Simulation summary

Fe2CoAl2B2 (Cmmm, no. 65)
functional: r2SCAN
remark: the magnetic order is undecided
site magnetic moment (max.): 1.82 μ_B
magnetization: 0.00 T
absolute DOS spin polarization at E_F: 0.00 %
energy advantage of parallel spin alignment over the best alternative arrangement: -1 meV per magnetic atom

Ni18MnO20 (I4/mmm, no. 139)
functional: r²SCAN+U
site magnetic moment (max.): 2.66 μ_B
magnetization: 0.10 T
energy advantage of parallel spin alignment over the best alternative arrangement: -99 meV per magnetic atom

Ba4AlSi3 (Pmm2, no. 25)
functional: r2SCAN
remark: the magnetic order is undecided
site magnetic moment (max.): 0.10 μ_B
magnetization: 0.03 T
absolute DOS spin polarization at E_F: 34 %

CoRu7 (P-6m2, no. 187)
functional: r2SCAN
site magnetic moment (max.): 1.44 μ_B
magnetization: 0.00 T
absolute DOS spin polarization at E_F: 0.00 %
energy advantage of parallel spin alignment over the best alternative arrangement: -39 meV per magnetic atom

Fe3Pd8 (C2/m, no. 12)
functional: r2SCAN
site magnetic moment (max.): 3.53 μ_B
magnetization: 0.90 T
absolute DOS spin polarization at E_F: 50 %
energy advantage of parallel spin alignment over the best alternative arrangement: 39 meV per magnetic atom

NiTi2O5 (Cmcm)
functional: r²SCAN+U
site magnetic moment (max.): 1.68 μ_B
magnetization: 0.00 T
energy advantage of parallel spin alignment over the best alternative arrangement: -2 meV per magnetic atom

zircon-type GdVO4
functional: r2SCAN
site magnetic moment (max.): 6.88 μ_B
magnetization: 0.00 T
energy advantage of parallel spin alignment over the best alternative arrangement: -1 meV per magnetic atom

SrRuO4 (P2/c, no. 13)
functional: r2SCAN
site magnetic moment (max.): 0.78 μ_B
magnetization: 0.00 T
energy advantage of parallel spin alignment over the best alternative arrangement: -38 meV per magnetic atom

La2CoMnO6 (C2/m, no. 12)
functional: r2SCAN
site magnetic moment (max.): 2.66 μ_B
magnetization: 0.60 T
energy advantage of parallel spin alignment over the best alternative arrangement: 9 meV per magnetic atom
experiment: La2CoMnO6 (P21/c): saturation moment per atom = 0.568 μB (powder, 5 K, vibrating-sample magnetometry at 5 T)

K2VF5 (P4/mmm, no. 123)
functional: r2SCAN
site magnetic moment (max.): 1.51 μ_B
magnetization: 0.00 T
energy advantage of parallel spin alignment over the best alternative arrangement: -20 meV per magnetic atom

Mn3Fe3(PO4)4 (P-1, no. 2)
functional: r2SCAN
remark: the magnetic order is undecided
site magnetic moment (max.): 4.18 μ_B
magnetization: 0.12 T
energy advantage of parallel spin alignment over the best alternative arrangement: -17 meV per magnetic atom

LaFeRhSi2 (I-4m2, no. 119)
functional: r2SCAN
site magnetic moment (max.): 1.91 μ_B
magnetization: 0.00 T
absolute DOS spin polarization at E_F: 0.00 %
energy advantage of parallel spin alignment over the best alternative arrangement: -127 meV per magnetic atom